Sc6InSnC2 (space group Fm-3m) was studied in PBEsol, where its density of states within about 0.4 eV of the Fermi level equals 0.355 states/eV per atom, its shear modulus (Hill average) equals 88.37 GPa, its Young's modulus (Hill average) equals 208.1 GPa, its highest zone-centre vibration of the computed cell equals 533.9 cm⁻¹, its energy of mixing from Sc3InC and Sc3SnC in the Pm-3m structure equals -11.66 meV/atom and its Poisson's ratio (Hill average) equals 0.177. Within PBEsol, rock-salt ScSe (space group Fm-3m) is found to have a density of states within about 0.4 eV of the Fermi level of 0.574 states/eV per atom and a highest zone-centre vibration of the computed cell of 248.1 cm⁻¹. CsCl-type MgRh was studied in r2SCAN, where its density of states within about 0.4 eV of the Fermi level equals 0.664 states/eV per atom. Within LDA, AgIr3 (space group Pm-3m) is found to have a density of states within about 0.4 eV of the Fermi level of 1.437 states/eV per atom and an energy of mixing from Ir and Ag in the Fm-3m structure of 482.4 meV/atom. Within r2SCAN, V2MoB6 (space group R-3m) is found to have a density of states within about 0.4 eV of the Fermi level of 0.397 states/eV per atom. Within LDA, KBa3 (space group Fm-3m) is found to have a density of states within about 0.4 eV of the Fermi level of 1.554 states/eV per atom and an energy of mixing from K and Ba in the Im-3m structure of 125.2 meV/atom. Within PBEsol, MgCd3O4 (space group Pm-3m) (remark: doubtful) is found to have a density of states within about 0.4 eV of the Fermi level of 0.029 states/eV per atom. rock-salt TaC was studied in r2SCAN, where its density of states within about 0.4 eV of the Fermi level equals 0.297 states/eV per atom, its Drude plasma energy (mean over directions) equals 8.438 eV and its resistivity times mean free path, ρλ (mean over directions) equals 6.994 10⁻¹⁶ Ω m². Experimentally, it has a plasma energy of 7.9 eV (fit to optical phase data). Within WC, ZrInN2 (space group P4/nmm) (2 + 2 superlattice) is found to have a density of states within about 0.4 eV of the Fermi level of 0.199 states/eV per atom. Within LAK, Al (space group Fm-3m) is found to have a density of states within about 0.4 eV of the Fermi level of 0.371 states/eV per atom. Within WC, La3CdHg2 (space group P-3m1) is found to have a density of states within about 0.4 eV of the Fermi level of 1.141 states/eV per atom. Within PBEsol+SOC, rock-salt ZrC (space group Fm-3m) is found to have a density of states within about 0.4 eV of the Fermi level of 0.163 states/eV per atom. Within r2SCAN, rock-salt TiC is found to have a density of states within about 0.4 eV of the Fermi level of 0.140 states/eV per atom, a Drude plasma energy (mean over directions) of 3.824 eV and a resistivity times mean free path, ρλ (mean over directions) of 23.37 10⁻¹⁶ Ω m². Within PBEsol, Sc2AgRh (space group P4/mmm) is found to have a density of states within about 0.4 eV of the Fermi level of 0.706 states/eV per atom, a shear modulus (Hill average) of 40.76 GPa, a Young's modulus (Hill average) of 109.9 GPa, a highest zone-centre vibration of the computed cell of 264.1 cm⁻¹, an energy of mixing from ScRh and ScAg in the Pm-3m structure of 53.15 meV/atom and a Poisson's ratio (Hill average) of 0.348. CsCl-type TiRu was studied in revPBE, where its density of states within about 0.4 eV of the Fermi level equals 0.285 states/eV per atom. rock-salt LaS was studied in SCAN, where its density of states within about 0.4 eV of the Fermi level equals 0.523 states/eV per atom.